Dy2Fe12Al5 (R3m); DFT (r2SCAN) (remark: 4f moments left out); total magnetic moment per atom 1.53 μB per atom
Cd₂OS (No. 33); r2SCAN+U; total magnetic moment per atom 0.00 μB per atom
Ca₂P₂S₆ (No. 14); DFT (r2SCAN); total magnetic moment per atom 0.00 μB per atom
InVTi₂ (No. 123); DFT (r2SCAN); total magnetic moment per atom 0.00 μB per atom
KNiPO4 (Pna21); r2SCAN+U; total magnetic moment per atom 0.00 μB per atom
YMn2Ge2 (I4/mmm); DFT (r2SCAN); total magnetic moment per atom 0.00 μB per atom
LiScO2 (I41/amd); r2SCANh; total magnetic moment per atom 0.00 μB per atom
PbTlSe₂ (No. 59); rev-vdW-DF2; total magnetic moment per atom 0.00 μB per atom
ZrTa3C4 (I4/mmm); DFT (r2SCAN); total magnetic moment per atom 0.00 μB per atom
Bi2Pt2O7 (Fd-3m); DFT (r2SCAN); total magnetic moment per atom 0.00 μB per atom
Ti₅MgN₆ (No. 12); DFT (r2SCAN); total magnetic moment per atom 0.00 μB per atom
TlLiRb₂F₆ (No. 225); DFT (r2SCAN); total magnetic moment per atom 0.00 μB per atom
CrCs₂Se₃ (No. 63); DFT (r2SCAN); total magnetic moment per atom 0.33 μB per atom
In2GeSe (I-42d); r2SCAN+rVV10; total magnetic moment per atom 0.00 μB per atom
BeFe₂Si (No. 139); DFT (r2SCAN); total magnetic moment per atom 0.00 μB per atom
filled skutterudite SnCo₄Sb₁₂; DFT (r2SCAN); total magnetic moment per atom 0.00 μB per atom
Na₂Cu(SO₄)₂·6H₂O (No. 14); r2SCAN+U+rVV10 (remark: the magnetic order is undecided); total magnetic moment per atom 0.03 μB per atom
Bi₂SeS₂ (No. 166); rev-vdW-DF2; total magnetic moment per atom 0.00 μB per atom
Nd2Cu2Hg (Cmmm); DFT (r2SCAN) (remark: 4f moments left out); total magnetic moment per atom 0.00 μB per atom
Bi₂CoZr₆ (No. 189); DFT (r2SCAN); total magnetic moment per atom 0.00 μB per atom
TlCdLa (No. 194); DFT (r2SCAN); total magnetic moment per atom 0.10 μB per atom
CaLiAs (No. 62); DFT (r2SCAN); total magnetic moment per atom 0.00 μB per atom
monoclinic NaSbS₂; DFT (r2SCAN); total magnetic moment per atom 0.00 μB per atom
Bi₂Th₃N₂ (No. 139); DFT (r2SCAN) (remark: the magnetic order is undecided); total magnetic moment per atom 0.03 μB per atom
GaTi₆Sb (No. 200); DFT (r2SCAN); total magnetic moment per atom 0.00 μB per atom
Fe3P (I-4); DFT (r2SCAN); total magnetic moment per atom 1.74 μB per atom; vs observed: saturation moment per atom = 1.35 μB
SiClF3 (Cmc21); r2SCAN+rVV10; total magnetic moment per atom 0.00 μB per atom
MnFeAs (P-62m); DFT (r2SCAN); total magnetic moment per atom 0.00 μB per atom
orthorhombic CsH₂AsO₄; r2SCAN+rVV10; total magnetic moment per atom 0.00 μB per atom
Na3Ca4(PO4)3(TeO3) (P63); DFT (r2SCAN); total magnetic moment per atom 0.00 μB per atom
NaCl-type NdSb; DFT (r2SCAN) (remark: 4f moments left out); total magnetic moment per atom 0.00 μB per atom; vs observed: saturation moment per atom = 1.405 μB (single crystal, in a saturating field, 1.8 K, high-field magnetization)
PbCs₂O₂ (No. 2); r2SCAN+rVV10; total magnetic moment per atom 0.00 μB per atom